## HfSnS<sub>4</sub> in P-3m1, No. 164
r²SCAN results
remark: doubtful: it includes the strain energy of another functional's geometry
formation energy from the elements: -1.16 eV per atom

## SrCaGaTaO<sub>6</sub> in I-4, No. 82, +3.6% (001) biaxial strain
MACE-MPA-0 (machine-learned potential) results
mean atomic volume: 12.9 A^3/atom

## ordered Sb<sub>0.5</sub>PAs<sub>0.5</sub>Ga in Imm2, No. 44
PET-OMAD-S (machine-learned potential) results
G<sub>VRH</sub>: 28.67 GPa
modulus of elasticity (Hill average): 72.15 GPa

## Ge<sub>2</sub>InSbTe<sub>5</sub> in P3m1, No. 156, [1-100] axis strained uniaxially by -0.8%
r2SCAN+rVV10 results
unit-cell parameter a: 4.185 Å
unit cell dimension c: 17.48 Å
crystallographic density D<sub>x</sub>: 6.352 g cm⁻³
mean NN distance: 2.893 Å
shortest center-to-vertex distance in the In coordination polyhedron: 2.888 Å
maximum distance from In to its first-shell neighbors: 3.097 Å
observed: unstrained Ge2InSbTe5 (trigonal, P-3m1): density = 6.4356 g/cm³ (X-ray density from lattice parameters)

## YNbO<sub>4</sub> in Pmc2<sub>1</sub>, No. 26
PBE results
calculated lowest direct band-gap energy E<sub>dir</sub>: 2.975 eV
observed: YNbO4 (monoclinic fergusonite, C2/c): band gap = 4.56 eV (powder, 300 K, diffuse reflectance)

## AgPd<sub>2</sub>AuIn<sub>2</sub> in P3m1, No. 156, -0.8% (11-20) biaxial strain
PET-OMAD-S (machine-learned potential) results
E<sub>strained</sub> − E<sub>unstrained</sub>: 1.295 meV/atom
mean in-plane stress σ<sub>∥</sub> (positive = tensile): -1.565 GPa

## Li4CaMgSi2 in R3m, -2% biaxial strain in the (0001) plane
PBEsol results
mean atomic volume: 18.1 A^3/atom

## Y<sub>2</sub>AlN<sub>3</sub> in C2/m, No. 12
r²SCAN results
remark: doubtful
electron effective mass: 0.30 m_e